Task: estimate the WC result for BaIn2Te4 in P4/nbm.
Answer: energy of formation -0.79 eV per atom

Q: What does DFT (PBEsol) give for BaCaN12 in Pm?
A: The energy of formation is -0.22 eV per atom.

Task: estimate the vdW-DF3-opt2 result for Ca₃SeC₃ in P6̄m2.
Answer: energy of formation -0.69 eV per atom

Task: estimate the r2SCAN meta-GGA result for Mg₅ZnSe in P4/mmm.
Answer: energy of formation -0.17 eV per atom

Task: estimate the RPA@PBEsol result for CoPd₂Ni in P4/mmm (remark: doubtful: it includes the strain energy of another functional's geometry).
Answer: energy of formation -0.01 eV per atom

Task: estimate the optB86b-vdW result for WRe₂S₅Te in Cm (remark: doubtful: it includes the strain energy of another functional's geometry).
Answer: energy of formation -0.49 eV per atom

Q: What does DFT (PBEsol) give for AgCu in P4/nmm?
A: The energy of formation is 0.06 eV per atom.

Task: estimate the r²SCAN+SOC result for Ir4As4TeSe3 in R3 (remark: doubtful: it includes the strain energy of another functional's geometry).
Answer: energy of formation -0.55 eV per atom

Q: What does r²SCAN+D3(BJ)-ATM give for Sc₂Se in P6₃mc?
A: The energy of formation is -1.17 eV per atom.

Task: estimate the DFT (PBEsol) result for RbIn2 in Imma.
Answer: energy of formation -0.13 eV per atom

In the lab, PtGe (Pnma) shows a formation enthalpy of -91 kJ/mol (by direct synthesis calorimetry).
Q: What does TM give for PtGe in P4/nmm?
A: The energy of formation is -0.44 eV per atom.

Q: What does r²SCAN+D3(BJ) give for AgAs₂F₁₂ in P1̄?
A: The energy of formation is -2.06 eV per atom.